Simulation summary

orthorhombic Ti6CdCu2 (Fmmm) was studied in r²SCAN, where its volume equals 16.2 Å³/atom. monoclinic Cd3Sn2Te5 (C2/m) was studied in LDA, where its volume equals 27.9 Å³/atom. In the lab, unstrained AlN (P63mc) shows a volume of 10.43 Å³/atom (diffraction). cubic AlN (aluminum nitride) (F-43m) ([111] axis strained uniaxially by +1.5%) was studied in SOGGA, where its volume equals 10.6 Å³/atom. In the lab, NiGe (Pnma) shows a volume of 13.40 Å³/atom (diffraction). cubic NiGe (nickel germanide) (P2_13) was studied in HSE12s, where its volume equals 12.6 Å³/atom. In experiments on BaO2 (I4/mmm), the volume is 16.33 Å³/atom (diffraction). Within HSE06, tetragonal barium peroxide is found to have a volume of 16.5 Å³/atom. SnPb3Te4 (Pm-3m) was studied in r2SCAN+rVV10, where its volume equals 33.6 Å³/atom. Within r²SCAN, Sr2PtPd3 (R-3m) is found to have a volume of 20.1 Å³/atom. WSnPtS6 (Cm) was studied in BEEF-vdW, where its volume equals 23.2 Å³/atom. Experiment gives CaO (Fm-3m) a volume of 13.95 Å³/atom (298 K, diffraction). Within r²SCAN, CaO (P42/mnm) is found to have a volume of 18.3 Å³/atom. InBiO2 (P63/mmc) was studied in BEEF-vdW, where its volume equals 17.7 Å³/atom. monoclinic Sr2CdAgIn2 (Cm) was studied in N12, where its volume equals 27.8 Å³/atom. trigonal Ba3In2WO9 (P-3m1) was studied in PET-OMat-S+D3(BJ) (machine-learned potential), where its volume equals 14.8 Å³/atom.